Computed values

AM05 gives Fe$_5$Rh$_4$Cu [P4/m] a density of states within about 0.2 eV of the Fermi level of 0.989 states/eV per atom, a spin polarisation near the Fermi level of -76.51 % and a largest spin moment on one atom of 3.152 μB.
revTPSS gives Mg3Ag4In [R-3m] a density of states within about 0.2 eV of the Fermi level of 0.252 states/eV per atom.
revTPSS predicts that Nb3Mo3Al2 [Pmm2] (-0.8% uniaxial strain along [100]) has a density of states within about 0.2 eV of the Fermi level of 0.906 states/eV per atom.
DFT-r2SCAN predicts that Al4NAsSb2 [R3m] has a density of states within about 0.2 eV of the Fermi level of 0.150 states/eV per atom.
DFT-PBEsol predicts that NbPtSe$_4$ [P2/m] (at 6 GPa) has a density of states within about 0.2 eV of the Fermi level of 0.675 states/eV per atom.
DFT-PBE gives HfZrN$_2$ [C2/m] (+1.6% biaxial strain in the (010) plane) a density of states within about 0.2 eV of the Fermi level of 0.308 states/eV per atom.
RPBE predicts that BaSrNb$_2$O$_6$ [P4/mmm] has a density of states within about 0.2 eV of the Fermi level of 0.246 states/eV per atom.
DFT-PBEsol predicts that Ti$_4$AgCu$_3$ [Amm2] (+2% biaxial strain in the (001) plane, other dimensions held) has a density of states within about 0.2 eV of the Fermi level of 0.627 states/eV per atom, an energy relative to the unstrained cell of 9.987 meV/atom and a mean in-plane stress, positive in tension of 5.539 GPa.
vdW-DF-cx gives Nb2AsP [Imm2] (+3% shear strain between [010] and [100]) (remark: doubtful) a density of states within about 0.2 eV of the Fermi level of 0.177 states/eV per atom and a mean Fermi velocity of 3.059 10⁵ m/s.
MS2 gives Ca$_2$N [R$\bar{3}$m] a density of states within about 0.2 eV of the Fermi level of 0.297 states/eV per atom and a mean Fermi velocity of 4.690 10⁵ m/s.
DFT-PBEsol predicts that V$_4$C$_2$AsCl [P$\bar{6}$m2] (on the lattice of Co4C2AsCl) has a density of states within about 0.2 eV of the Fermi level of 0.664 states/eV per atom.
DFT-PBE gives a freestanding sheet of GeBiGaTe$_4$ a density of states within about 0.2 eV of the Fermi level of 0.376 states/eV per atom.
DFT-r2SCAN gives Ba$_2$CuTeSe$_6$ [I4/m] (at 1 GPa) a density of states within about 0.2 eV of the Fermi level of 0.231 states/eV per atom.
DFT-PBE predicts that a sheet of Nb5S8 (+1.6% biaxial strain in its plane) has a density of states within about 0.2 eV of the Fermi level of 0.401 states/eV per atom, an energy relative to the unstrained cell of 6.039 meV/atom and a mean in-plane stress, positive in tension of 4.278 N/m.
DFT-r2SCAN gives LaNi$_3$Pb$_2$ [P6/mmm] a density of states within about 0.2 eV of the Fermi level of 1.038 states/eV per atom.
r2SCAN+rVV10 predicts that ScBN$_2$ [P$\bar{6}$m2] (remark: doubtful) has a density of states within about 0.2 eV of the Fermi level of 0.219 states/eV per atom.
AM05 predicts that CoFe$_2$ [Fmmm] has a density of states within about 0.2 eV of the Fermi level of 0.792 states/eV per atom, a mean Fermi velocity of 3.491 10⁵ m/s, a spin polarisation near the Fermi level of -31.21 % and a largest spin moment on one atom of 2.480 μB.
optB88-vdW gives TaW$_2$N$_3$ [Cm] (on the lattice of TaNb2N3) a density of states within about 0.2 eV of the Fermi level of 0.464 states/eV per atom.
DFT-PBE gives GeSi3C6 [Cm] (-1% biaxial strain in the (001) plane) a density of states within about 0.2 eV of the Fermi level of 0.168 states/eV per atom, an energy relative to the unstrained cell of 2.599 meV/atom and a mean in-plane stress, positive in tension of -3.946 GPa.
DFT-r2SCAN gives L12 Fe$_3$Pt [Pm$\bar{3}$m] a density of states within about 0.2 eV of the Fermi level of 0.959 states/eV per atom, a mean Fermi velocity of 3.222 10⁵ m/s, a spin polarisation near the Fermi level of -73.83 % and a largest spin moment on one atom of 2.986 μB. Experimentally, it has an ordered moment of 2.7 μB (for Fe).
DFT-PBEsol gives MnFeAlAs [P2$_1$] a density of states within about 0.2 eV of the Fermi level of 0.602 states/eV per atom, a spin polarisation near the Fermi level of -59.17 % and a largest spin moment on one atom of 1.924 μB.
DFT (LDA) predicts that CTe3Se [Cm] has a density of states within about 0.2 eV of the Fermi level of 0.279 states/eV per atom.
DFT-PBEsol gives Pb$_2$Ge [Fm$\bar{3}$m] a density of states within about 0.2 eV of the Fermi level of 0.291 states/eV per atom, a mean Fermi velocity of 7.912 10⁵ m/s, a shear modulus (Hill average) of 6.46 GPa, a Young's modulus (Hill average) of 18.52 GPa, an elastic constant C11 of 60.35 GPa and an elastic constant C12 of 39.87 GPa.
DFT-PBE gives B$_4$N$_3$Sb [Cm] a density of states within about 0.2 eV of the Fermi level of 0.202 states/eV per atom.
revTPSS gives Si$_2$CSn [Pmm2] a density of states within about 0.2 eV of the Fermi level of 0.243 states/eV per atom and a mean Fermi velocity of 8.560 10⁵ m/s.
DFT-PBEsol gives BaSrFeBiO6 [F-43m] (+1% uniaxial strain along [110], other dimensions held) (remark: not the ground state; doubtful) a density of states within about 0.2 eV of the Fermi level of 0.091 states/eV per atom and a spin polarisation near the Fermi level of -76.23 %.
DFT-r2SCAN gives rock-salt ZnTe [Fm$\bar{3}$m] a density of states within about 0.2 eV of the Fermi level of 0.432 states/eV per atom and a mean Fermi velocity of 6.200 10⁵ m/s.
DFT-PBEsol gives TiTaC$_2$ [R$\bar{3}$m] a density of states within about 0.2 eV of the Fermi level of 0.300 states/eV per atom.
MS2 gives NiAl$_6$ [R$\bar{3}$m] a density of states within about 0.2 eV of the Fermi level of 0.388 states/eV per atom.
PW91 predicts that Si3Ge2Sn [P3m1] (+2% uniaxial strain along [1-100], other dimensions held) has a density of states within about 0.2 eV of the Fermi level of 0.045 states/eV per atom.
DFT (LDA) gives WMoS$_6$ [Amm2] a density of states within about 0.2 eV of the Fermi level of 0.346 states/eV per atom.
PW91 predicts that VTaO$_4$ [Cmmm] (at 20 GPa) has a density of states within about 0.2 eV of the Fermi level of 0.551 states/eV per atom, a spin polarisation near the Fermi level of 90.30 % and a largest spin moment on one atom of 1.670 μB.